DFT results

crystal; symmetry; method; result; experiment
InS; R3m, No. 160; r2SCAN meta-GGA; V/N 27.5 Å³/atom; InS (Pnnm): volume 23.29 Å³/atom (diffraction)
W2Si3As3SeS3; P-6, No. 174; r2SCAN+D4; "ρ 5.45 g cm⁻³; E_hull (compound itself excluded from the hull) 32 meV atom⁻¹"; -
cubic Ti2C (100) surface; -; r2SCAN meta-GGA; electron work function 3.80 eV; -
Ba8Bi3C6H6Te3I4F15; P3; r2SCAN with spin-orbit coupling; electronic band gap Eg at the r²SCAN+SOC level 0.20 eV; -
ordered Zr0.5Ti0.5O2; P2/c, No. 13; r2SCAN meta-GGA; "ρ 5.30 g cm⁻³; E_hull (compound itself excluded from the hull) 5 meV atom⁻¹; cohesive energy Ec 7.15 eV/atom"; Zr0.5Ti0.5O2 (orthorhombic, Pbcn): density 5.15 g/cm³ (theoretical density from unit cell)
MgGe2Br6; Pa-3, No. 205; HSE06 hybrid DFT; theoretical band gap Eg 4.57 eV; -
Fe2Pt2O7; P21/c; r2SCAN+U; theoretical Eg^dir 1.32 eV; -
CuGe2N3; Cmc21; r2SCANh; net spin moment 0.00 Bohr magnetons per atom; -
Ir2Bi2O7; Imma, No. 74; r2SCAN meta-GGA; bulk modulus 196 GPa; -
BeInAsTe; R3m; r2SCAN+rVV10; "modulus of rigidity 32 GPa; E-modulus 81 GPa"; -
Zn9Be2Ca; I41/amd, No. 141; r2SCAN meta-GGA; "ρ 6.25 g cm⁻³; E_hull (compound itself excluded from the hull) 25 meV atom⁻¹; cohesive energy Ec 2.07 eV/atom; density of states at the Fermi level 0.17 per eV per atom"; -
Li2Cd3GeTe4S2; P1; r2SCAN meta-GGA; bulk modulus 28 GPa; -